First-principles data

1. Sn2SeSO10 [C2], pressurized to 4.5 GPa: DD-r2SCANH calculated smallest direct gap 6.234 eV
2. PbTi5Si2 [I4/mcm], cell parameters taken from Ti5GeSi2: PBEsol density of states within about 0.4 eV of the Fermi level 0.940 states/eV per atom
3. Al4CuPt2 [I4/mmm]: EAM (force field) bulk modulus 107 GPa
4. TiTa2W6 [P-31m]: r²SCAN volume 16.3 Å³ per atom
5. Pd2NpSi2 [I4/mmm], +2.4% (110) biaxial strain: LDA (remark: not the ground state) density of states within about 0.2 eV of the Fermi level 2.051 states/eV per atom, spin polarisation near the Fermi level 71.24 %, largest spin moment on one atom 3.379 μB
6. Al3CuPtRh [Pmm2]: BEEF-vdW density of states within about 0.2 eV of the Fermi level 0.536 states/eV per atom
7. InAg2Au2 [C2/c]: PBEsol density of states within about 0.2 eV of the Fermi level 0.312 states/eV per atom
8. BaCaNi2Si2 [P4mm]: OFR2 density of states within about 0.2 eV of the Fermi level 0.656 states/eV per atom
9. Mo2La2C3 [C2/m]: TPSS density of states within about 0.2 eV of the Fermi level 0.409 states/eV per atom
10. KAlTe2 [Cccm]: SevenNet-l3i5+D3(BJ) (machine-learned potential) volume 34.5 Å³ per atom
11. C18H18Cl2N2O2 [P-1], -1% biaxial strain in the (010) plane: rVV10 volume 9.6 Å³ per atom; vs measured: unstrained C18H18Cl2N2O2 (P-1): volume 10.47 Å³/atom (295 K, diffraction)
12. SiSb4Te7 [P-3m1]: vdW-DF3-opt2 volume 31.2 Å³ per atom
13. HfSi6CGe6 [Cm]: r²SCAN density 4.839 g/cm³, mean distance to the nearest neighbour 2.275 Å, lattice constant a 16.41 Å, lattice constant b 3.842 Å, lattice constant c 9.609 Å, β of the conventional cell 115.8 °
14. NiPd2Fe8Mn [Pmm2], +1.2% [001] uniaxial strain: PBEsol (remark: doubtful) lattice constant a 3.541 Å, lattice constant b 3.616 Å, lattice constant c 10.92 Å, density 9.183 g/cm³, mean distance to the nearest neighbour 2.487 Å, shortest distance from Pd to its first shell of neighbours 2.531 Å
15. PdSi (palladium monosilicide) [C2/m]: PBEsol density of states within about 0.2 eV of the Fermi level 0.266 states/eV per atom, shear modulus (Hill average) 47.62 GPa, Young's modulus (Hill average) 130.4 GPa, Poisson's ratio (Hill average) 0.369, longitudinal speed of sound in a polycrystal 5.545 km/s, transverse speed of sound in a polycrystal 2.525 km/s
16. Ru2CaBGe2 [P4/mmm]: MVS density of states within about 0.2 eV of the Fermi level 0.318 states/eV per atom
17. Al6Ru5 [Immm]: HSE06 formation energy -0.75 eV per atom
18. Pd3GeSe5 [R3]: SevenNet-0 (machine-learned potential) (remark: without LO-TO splitting) highest zone-center phonon 181 cm⁻¹
19. sudovikovite (platinum diselenide), -0.5% [11-20] uniaxial strain: r2SCAN+rVV10 calculated band gap 0.00 eV; vs measured: PtSe2 (1T, P-3m1): band gap 0.62 eV (film, bilayer, scanning tunneling spectroscopy)
20. Si10H16O5 [P1], pressurized to 2 GPa: HSE06+D3 density 1.652 g/cm³, mean distance to the nearest neighbour 1.474 Å, mean distance from the Si site to its first shell of neighbours 1.589 Å
21. InTe2 [P-3m1]: PBEsol density of states within about 0.2 eV of the Fermi level 0.541 states/eV per atom, mean Fermi velocity 8.062 10⁵ m/s
22. SrLaPt2P2 [P-3m1], -1% biaxial strain in the (0001) plane: rev-vdW-DF2 density of states within about 0.2 eV of the Fermi level 0.257 states/eV per atom
23. Ga2NbHf2 [P4/mbm]: PBEsol+DMFT largest lasting moment of a d shell in the paramagnet 0.275 μB, largest instantaneous moment of a d shell 1.789 μB, mass enhancement of the quasiparticles 1.113
24. Ni2Sc2Se7 [Fd-3m]: r²SCAN volume 20.5 Å³ per atom